Calculated properties

3C-silicon carbide (F-43m), (001) in-plane biaxial strain of +1% | DFT-PBE | static dielectric constant ε0 10.4 [measured: unstrained SiC (3C, F-43m): static permittivity 9.7 (298 K)]
TaNbV2O10 (Pm) | DFT-PBEsol | static dielectric constant ε0 46.7
MgZnSe2 (P3m1), [0001] axis strained uniaxially by +1.5% | DFT-PBEsol | static dielectric constant ε0 8.9
RbAu3Se2 (P-3m1), (0001) in-plane biaxial strain of +3.6% | DFT-PBEsol | static dielectric constant ε0 11.4
SiSSe (P3m1) | PBE+D3(BJ) | static dielectric constant ε0 13.6
Al2SeS (P-6m2) | PBE+D3(BJ) | static dielectric constant ε0 8.3
perovskite-type rubidium niobate (Amm2), [001] axis strained uniaxially by +2.4% | DFT-PBEsol | static dielectric constant ε0 39.9 [measured: unstrained RbNbO3 (Amm2): static permittivity 76 (powder, 200 K, dielectric measurement)]
La2ScAlO6 (R-3), (0001) in-plane biaxial strain of -1.6% | DFT-PBEsol | static dielectric constant ε0 36.1
InScO3 (P3m1) | DFT-PBEsol | static dielectric constant ε0 24.3
stishovite (SiO2) (P42/mnm), -1.2% uniaxial strain along [110] | DFT-PBEsol | static dielectric constant ε0 10.3 [measured: unstrained SiO2 (amorphous, quartz glass): static permittivity 3.8]
TiSiC2 (P3m1), (0001) in-plane biaxial strain of -1% | DFT-PBE (remark: doubtful) | static dielectric constant ε0 23.1
Sr2SnTiO6 (I4/m), (100) in-plane biaxial strain of -1% | DFT-PBEsol | static dielectric constant ε0 29.4